Computed values

strontium tantalum oxide (SrTaO3) (R-3m) | r2SCAN | density of states within about 0.4 eV of the Fermi level: 0.224 states/eV per atom
HfLaNaO6Zr (I-4) | PBE (remark: doubtful) | electron effective mass: 1.26 electron masses
AsLi4P3Zn4 (P-43m) | PBE | formation energy: -0.55 eV per atom
hafnium molybdenum silicide (HfMoSi) (Pnma), (100) facet, 13.8 Å slab | PBEsol | work function: 3.38 eV
indium(III) phosphide (InP) | GFN1-xTB (tight binding) | volume: 26.7 Å³ per atom; vs measured: volume = 25.03 Å³/atom (diffraction)
InAgTe2 (P-421m), (100) surface, 3.7 Å film | r2SCAN+D3(BJ) (remark: doubtful: it includes the strain energy of another functional's geometry) | surface energy: 0.39 J/m²
antifluorite sodium selenide(110) surface (Fm-3m), 14.5 Å slab | PBE | mean distance to the nearest neighbour: 2.915 Å | distance between the film's outermost nuclei: 11.98 Å | shortest distance between two atoms: 2.876 Å
aluminum indium nitride (AlIn3N4) (P-43m), Fe incorporated on the Al sublattice, 1/4 substitution | r2SCAN+rVV10 | net spin moment of the cell: 5 μB | largest spin moment on one atom: 3.609 μB
Cd2SeTe(11-20) surface (P3m1), 8.9 Å slab | HSE06@PBE | theoretical smallest direct gap: 2.226 eV
tungsten molybdenum selenide (WMoSe4) (C2/m), sheet, 2-layer | PBE0@PBE | theoretical smallest direct gap: 2.478 eV; vs measured: bulk WMoSe4 (alloy, P63/mmc): smallest direct gap = 1.56 eV (optical absorption at room temperature)
AlAs2B(11-20) surface (R3m), 12.8 Å slab | LDA | ionization energy: 4.91 eV
tetragonal hafnium dihydride, neutral H vacancy, supercell size: 48 atoms, chemical potential limit: H-rich | r2SCAN | formation energy: 0.62 eV
YRu3AlSi (P-6m2), neutral Al-on-Y antisite, 36-atom cell | r2SCAN | density of states within about 0.4 eV of the Fermi level: 0.818 states/eV per atom
tungsten molybdenum telluride (WMoTe4) (Pm), sheet, layer count 1 | PBE | density of states within about 0.2 eV of the Fermi level: 0.195 states/eV per atom
tantalum niobium phosphide (TaNbP2) (Cm), neutral P vacancy (site 2 of 6), periodic cell with 36 atoms | PBEsol | density of states within about 0.4 eV of the Fermi level: 0.310 states/eV per atom
cadmium mercury zinc sulfide (Cd2HgZn2S5) (R3m), (11-20) facet, 6.1 Å slab | PBE | electron affinity: 4.26 eV